Calculated properties

GGA-PBE predicts that sphalerite zinc telluride has an atomic volume of 29.3 Å3/atom. Measurements on it find a volume of 28.08 Å³/atom (diffraction).